Simulation summary

Formula & Space group & Case & Functional & V/N [A^3/atom] & experiment \\
\hline
rhombohedral ordered Sr₁.₅Ca₂.₅NiS₆ & #155 & biaxial ε∥ = -1.6%, (112̄0) plane & DFT (r2SCAN) & 21.6 & - \\
orthorhombic MnSe₂ & #65 & - & DFT-PBEsol & 19.0 & MnSe2 (Pa-3): volume 22.02 Å³/atom (diffraction) \\
cubic CuGaMn₂ & #216 & - & DFT-PBEsol & 12.2 & - \\
LiNaTa2O6 & Amm2 & - & DFT-PBEsol & 12.3 & - \\
trigonal CaGe₂S₃ & #164 & - & r2SCAN+SOC & 21.1 & - \\
triclinic C₃H₅N₉ & #2 & biaxial ε∥ = +2%, (001) plane & rVV10 & 9.9 & unstrained C3H5N9 (P-1): volume 9.92 Å³/atom (150 K, diffraction) \\
hexagonal Co₃Ni & #194 & external pressure of 8 GPa & CHGNet 0.3.0 (machine-learned potential) & 10.2 & - \\
tetragonal IrY₂Zn & #123 & - & AM05 & 20.6 & - \\
tetragonal ordered In₀.₂₅Sc₀.₂₅Al₀.₅N & #119 & - & MACE-MPA-0 (machine-learned potential) & 10.5 & - \\
tetragonal AsCa₂PPbSn & #99 & biaxial ε∥ = +3%, (001) plane & HISS & 28.5 & - \\
monoclinic B₃Ca₅FO₉ & #8 & - & DFT (r2SCAN) & 12.7 & volume 12.59 Å³/atom (diffraction) \\
ZrPtAl & P-62m & -3% uniaxial strain along [1-100] & DFT-PBEsol & 17.3 & - \\
BeHg3STe3 & Amm2 & - & SCAN & 28.8 & - \\
C2H12Ga2N2 & P21/c & - & rVV10 & 9.5 & - \\
monoclinic MnO₆Sm₂Ti & #14 & - & PBE+U & 12.5 & volume 12.14 Å³/atom (diffraction) \\
monoclinic Ni₅Ti & #12 & - & r2SCAN+rVV10 & 11.0 & - \\
rhombohedral C₅Hf₂Nb₂W & #160 & external pressure of 6 GPa & DFT-PBEsol & 11.1 & - \\
trigonal Ba₃O₂P₂S₆ & #164 & - & DFT (r2SCAN) & 24.7 & - \\
trigonal CoNiPt & #156 & biaxial ε∥ = +1.5%, (112̄0) plane & DFT-PBEsol & 12.5 & - \\
trigonal Al₂As₃Ga & #156 & - & DFT (r2SCAN) & 22.8 & - \\
AgCNS & C2/c & +1.5% uniaxial strain along [100] & DFT-PBEsol & 17.3 & unstrained AgCNS (C2/c): volume 18.00 Å³/atom (293 K, diffraction) \\
orthorhombic RuSiZr & #62 & under uniaxial strain of +1.2% in the [001] direction & DFT (r2SCAN) & 16.2 & unstrained RuSiZr (P-62m): volume 15.78 Å³/atom (diffraction) \\
rhombohedral Cl₂FLa & #160 & external pressure of 4 GPa & HSE06+D3 & 21.4 & - \\
monoclinic Co₂Ge₃La₂PbSi₂ & #8 & - & DFT-PBEsol & 18.7 & - \\
orthorhombic Hg₅Se₄SnTe₂ & #25 & - & DFT-PBEsol & 25.3 & - \\
tetragonal BaNb₄O₆ & #123 & - & DFT (r2SCAN) & 13.1 & - \\
pyrochlore Ca₂O₇Ta₂ & - & - & MACE-MPA-0 (machine-learned potential) & 13.4 & volume 12.67 Å³/atom (diffraction) \\
monoclinic HfPd₂Se₆ & #12 & - & r2SCAN+rVV10 & 23.2 & - \\
tetragonal Ir₃Ta & #139 & - & HSEsol & 14.4 & Ir3Ta (Pm-3m): volume 14.70 Å³/atom (diffraction) \\
Co2B & I4/mcm & at 2.5 GPa & hybrid DFT (HSE06) & 8.6 & Co2B (I4/mcm) at ambient pressure: volume 8.85 Å³/atom (diffraction) \\
tetragonal CuO₄Re & #110 & - & MACE-MPA-0+D3(BJ) (machine-learned potential) & 15.2 & - \\
orthorhombic ordered Y₃RhAl₂.₅In₀.₅Ge₂ & #38 & - & DFT-PBEsol & 19.5 & - \\